1. La4SeO3 [Pm-3m]: optPBE-vdW formation energy -2.48 eV per atom
2. rhombohedral Ga3RuCaLi [R3m], under biaxial strain of -0.75% in the (0001) plane: HSE06 (remark: without LO-TO splitting) highest zone-center phonon frequency 356 cm⁻¹
3. TiMo2N [P4/nmm]: WC (remark: doubtful: it includes the strain energy of another functional's geometry) formation energy -0.99 eV per atom
4. rhombohedral SnAg2GeCl6 [R3]: PBEsol formation energy -0.73 eV per atom
5. NiPdAgIn [Pmmm]: PBEsol (remark: without LO-TO splitting) highest zone-center phonon frequency 211 cm⁻¹
6. orthorhombic PtTa5 [Cmmm]: PBEsol longitudinal speed of sound in a polycrystal 4.341 km/s, transverse speed of sound in a polycrystal 2.127 km/s, elastic Debye temperature 276.3 K
7. cubic SnNi3N [Pm-3m], under biaxial strain of -3% in the (111) plane: LAK density of states within about 0.2 eV of the Fermi level 0.506 states/eV per atom, energy relative to the unstrained cell 8.534 meV/atom, mean in-plane stress, positive in tension -4.012 GPa
8. BSb [P63mc]: PBEsol volume 17.9 Å³ per atom
9. trigonal Cu2ScLuO4 [P-3m1]: LDA+U mean electronic relative permittivity 4.863, long-wavelength refractive index (mean over directions) 2.205, birefringence (extraordinary less ordinary index) -0.100
10. tetragonal Be2CaPAs [I4mm]: r2SCAN calculated band gap 0.98 eV
11. hcp Ti, -0.5% uniaxial strain parallel to [11-20]: r²SCAN+rVV10 volume 17.1 Å³ per atom [expt.: unstrained Ti (P63/mmc): volume 17.66 Å³/atom (diffraction)]
12. orthorhombic ScLaSe3 [Pnma]: PBEsol transverse speed of sound in a polycrystal 2.360 km/s, elastic Debye temperature 268.8 K